DFT (r2SCAN) run on Ba2Zn2PAsO (Cm), (010) face, film thickness 4.0 Å finished: calculated E_gap = 1.03 eV
DFT (PBEsol) run on V7Ru (I4/mmm), (100) face, film thickness 8.4 Å finished: calculated E_gap = 0.00 eV
HSE12s run on Pd6Ge2S (P-62m), (10-10) face, film thickness 6.0 Å finished: calculated E_gap = 0.00 eV
hybrid DFT (HSE06) run on Ti2GaN, (11-20)-oriented film, slab thickness of about 9 Å, indexed in the ordered cell, Ti atoms nearest the surface replaced with Fe finished: calculated E_gap = 0.00 eV
HISS run on CuInS2, (010)-oriented film, around 8 Å in thickness, indices relative to the ordered structure's axes finished: calculated E_gap = 2.24 eV
HISS+SOC run on alpha-UO3 (P-3m1), (10-10) face, film thickness 19.5 Å finished: calculated E_gap = 3.27 eV [lab value: UO3 (P-3m1): band gap = 2.26 eV (film, UV-vis spectroscopy)]
HSEsol run on Hf6ReW2Pt3 (Cmmm) finished: calculated E_gap = 0.00 eV
hybrid DFT (HSE06) run on HfAuN (Pmmn), (100) surface, 9.2 Å film finished: calculated E_gap = 0.00 eV
DFT-LDA run on RuNiSi, (001)-oriented film, slab thickness of about 10 Å, indexed in the ordered cell, Ni atoms nearest the surface replaced with Ir finished: calculated E_gap = 0.00 eV
DFT-LDA run on YZnPS (R-3m), sheet, 2 layers finished: calculated E_gap = 0.93 eV
hybrid DFT (HSE06) run on YInCu2Sn2S6 (C2) finished: calculated E_gap = 1.56 eV
hybrid DFT (HSE06) run on Sc3As2Se (Immm) finished: calculated E_gap = 0.00 eV
hybrid DFT (HSE06) run on ordered Hf0.4Zr0.4Ti0.2N (I4mm), (110) face, film thickness 4.5 Å finished: calculated E_gap = 0.00 eV
hybrid DFT (HSE06) run on EuZn2Sn2 (P4/nmm) finished: calculated E_gap = 0.00 eV
hybrid DFT (HSE06) run on HfTi2SiC4 (P3m1), (11-20) face, film thickness 8.4 Å finished: calculated E_gap = 1.43 eV
MS0 run on Ta5Mo2, (0001) film, about 13 Å thick ({111} on the underlying cubic axes) finished: calculated E_gap = 0.00 eV
hybrid DFT (HSE06) run on Li4CdN2 (C2/m) finished: calculated E_gap = 1.47 eV
r2SCAN+SOC run on La3B2N4 (Immm) finished: calculated E_gap = 0.00 eV
HSEsol run on Ti2CoIn (C2/m), (100) face, film thickness 12.3 Å finished: calculated E_gap = 0.00 eV
optPBE-vdW run on D019 Fe3Ge (P6_3/mmc), (10-11) face, film thickness 6.0 Å finished: calculated E_gap = 0.00 eV
DFT (PBEsol) run on Fe3Co4Ge2 (P-3m1), (0001) face, film thickness 22.1 Å finished: calculated E_gap = 0.00 eV
hybrid DFT (HSE06) run on InSbSe2 (R-3m), (10-10) face, film thickness 12.0 Å finished: calculated E_gap = 0.49 eV
N12-SX run on SrO (P63/mmc), (10-11) surface, 6.0 Å film finished: calculated E_gap = 2.99 eV [lab value: bulk SrO (Fm-3m): band gap = 5.8 eV]
hybrid DFT (HSE06) run on ordered Sc0.75Al0.25N (Pmmn), (001) face, film thickness 12.3 Å finished: calculated E_gap = 1.58 eV
hybrid DFT (HSE06) run on WRhAl2 (Cmmm) finished: calculated E_gap = 0.00 eV
hybrid DFT (HSE06) run on HfNb11 (Cmmm), (010) face, film thickness 7.0 Å finished: calculated E_gap = 0.00 eV
HISS run on Y2Ti2O5S2 (I4/mmm) finished: calculated E_gap = 2.49 eV [lab value: band gap = 1.9 eV (Ruddlesden-Popper type layered perovskite, tetragonal, powder, UV-vis diffuse reflectance spectroscopy)]
HSE12 run on BeHgS2 (R3m), (11-20) surface, 3.7 Å film finished: calculated E_gap = 3.82 eV
DFT (r2SCAN) run on CoPtCuAl5 (P4mm), (110) face, film thickness 6.0 Å finished: calculated E_gap = 0.00 eV
DFT (r2SCAN) run on Ag2ZnGeSe4 (Fmm2) finished: calculated E_gap = 0.19 eV
HSE12 run on Sc2Ni3Si (P6_3/mmc), (10-10) face, film thickness 4.3 Å finished: calculated E_gap = 0.00 eV
hybrid DFT (HSE06) run on wolframite-type MgMoO4 (P2/c), (001) face, film thickness 4.9 Å finished: calculated E_gap = 5.41 eV [lab value: bulk MgMoO4 (C2/m): band gap = 4.97 eV (single crystal, optical absorption edge)]